Simulation summary

TeSeO4 [Ima2] | DFT-r2SCAN | volume 15.6 Å³/atom; vs experiment: TeSeO4 (P1): volume 15.14 Å³/atom (diffraction)
ordered Re3Fe3Al1.5Ga0.5 [Fmm2] | PET-OMat-S (machine-learned potential) | volume 13.5 Å³/atom